DFT results

- ScZrTe4 [P2/m]: r²SCAN+rVV10 volume 31 Å³/atom
- Ba2PdAu [Pmn21]: DFT-r2SCAN volume 32 Å³/atom
- Tl2AlSe2Br [I-4m2]: r²SCAN+rVV10 volume 27 Å³/atom
- In2Zr4N3 [P-3m1]: DFT-r2SCAN volume 16 Å³/atom
- PbTi2SnO6 [P-1]: r²SCAN+rVV10 volume 14 Å³/atom
- Nd4Ru3OsSi4 [P-4m2]: DFT-r2SCAN volume 21 Å³/atom
- RbLiS [P4/nmm]: r²SCAN+rVV10 volume 23 Å³/atom [expt.: volume = 23.67 Å³/atom (diffraction)]
- La2TbAl6 [P6/mmm]: BEEF-vdW volume 23 Å³/atom
- PaPO [P4/nmm]: DFT-r2SCAN volume 16 Å³/atom
- inverse perovskite Lu3InN: r²SCAN+rVV10 volume 20 Å³/atom [expt.: volume = 20.39 Å³/atom (diffraction)]
- Pb3BiF9 [Pm-3m]: DFT-r2SCAN volume 16 Å³/atom
- AlSbO4 [Pnc2]: r²SCAN+rVV10 volume 10 Å³/atom